Simulation summary

Crystal	lab value	Theory	Atomic volume [Å³/atom]
olivine-type LiNiPO4	volume 9.81 Å³/atom (diffraction)	r2SCAN+U	9.8